Simulation summary

When B2AsSb (P-4m2, #115) (+1.5% shear strain between [100] and [001]) is calculated with HSE, the calculated band gap is 1.39 eV. We ran DSH on HfZr2TiO8 (Pm, #6) (+3% biaxial strain in the (001) plane, other dimensions held) and found that its calculated band gap is 6.96 eV. We ran DD-r²SCANH on In3Al4P4As3 (R3m, #160) (at 3 GPa) and found that its calculated band gap is 1.69 eV. We ran HSE on LaCuHfS4 (Imma, #74) and found that its calculated band gap is 1.25 eV. We ran r²SCAN on Sn2SSe2Te (P3m1, #156) and found that its calculated band gap is 0.00 eV. We ran r²SCAN on MgZnSi2Sb3P (P1, #1) and found that its calculated band gap is 0.91 eV. When CdHfN2 (P3m1, #156) is calculated with DFT-LDA, the calculated band gap is 1.29 eV. As measured, unstrained Ag3AuSe2 (I4132) has a band gap of 0.9 eV (powder, diffuse reflectance). We ran MS2 on Ag3AuSe2 (R-3c) (on the lattice of Na3AuSe2) and found that its calculated band gap is 0.94 eV.